Simulation summary

formula; space group; system; measured; functional; remark; theoretical band-gap energy [eV]
rhombohedral C3H12AlN; #160; -; -; r2SCAN+D3(BJ); -; 5.9
tetragonal RuNi3Al4; #123; -; -; TM; -; 0.0
monoclinic Rb2Ag2HfTe4; #12; +2% biaxial strain in the (001) plane; -; DFT-PBEsol; -; 0.0
trigonal Al6Se5S; #156; +1.5% biaxial strain in the (0001) plane; -; rev-vdW-DF2; -; 1.1
chalcopyrite CuGaS2; -; -2.4% biaxial strain in the (110) plane; unstrained CuGaS2 (chalcopyrite, I-42d): band gap 2.43 eV (direct); DFT-PBEsol; -; 0.9
trigonal Hg2BeSeTe2; #156; -; -; DFT-HSE06; -; 0.5
orthorhombic GaSe; #58; -; GaSe (phase not stated): band gap 2.05 eV (298 K); DFT (LDA); -; 1.0
trigonal SrCu2GeS4; #154; -; SrCu2GeS4 (trigonal): band gap 2.8 eV; DFT-HSE06; -; 2.4
monoclinic Zr4RuSi4; #12; +1.2% shear strain between [010] and [001]; -; AM05; -; 0.0
monoclinic C10H8BrN3O2; #11; +2% biaxial strain in the (001) plane, other dimensions held; -; GW (G₀W₀@r2SCAN); -; 5.0
monoclinic MnCo2Bi3S6; #12; -; -; DFT-HSE06; -; 0.0
orthorhombic Li5MnPt6; #71; -; -; DFT-HSE06; not the ground state; 0.0
Sc2Bi2TeSe; P4mm; +2% biaxial strain in the (100) plane; -; DFT-PBEsol; -; 0.0
tetragonal ScMnAsO; #129; spins up-down-up-down; -; DFT-r2SCAN; -; 0.3
tetragonal ZrHg2Sb; #119; -0.8% biaxial strain in the (001) plane; -; DFT-HSE06; -; 0.0
hexagonal ordered Rb0.5K0.5BaSb; #187; -; -; MN12-SX; -; 0.9
cubic CoNi7; #225; -; -; optB86b-vdW; -; 0.0
monoclinic Cu2TiTe3; #11; -; -; DFT (LDA); -; 0.0
orthorhombic MgTa2S4; #44; at 4 GPa; -; GLLB-SC; -; 0.6
LaNbO4; I41/amd; -; LaNbO4 (monoclinic fergusonite, C2/c): band gap 4.35 eV (powder, UV-vis diffuse reflectance); DFT-PBEsol; -; 4.2
orthorhombic Bi2Se3; #62; +2.25% shear strain between [010] and [001]; unstrained Bi2Se3 (rhombohedral alpha, R-3m): band gap 0.35 eV; PBE0-1/3; -; 2.6
stannite-type Cu2ZnSiTe4; -; -; band gap 1.47 eV (tetragonal); revPBE0; -; 1.8
trigonal ScAgSe2; #156; on the lattice of ScAgS2; -; DD-RSH-CAM+SOC; -; 1.8
trigonal Hf5TaSiC3; #156; -; -; DFT-HSE06; -; 0.0